Calculated properties

With HSE06+D3, we obtain for HgSbS<sub>2</sub>Br [C2/m] a volume of 24.1 Å³/atom.
Measurements on Si3N4 (P63/m) find a volume of 10.39 Å³/atom (150 K, diffraction). With r2SCAN, we obtain for willemite-II Si3N4 [I-43d] a volume of 9.6 Å³/atom.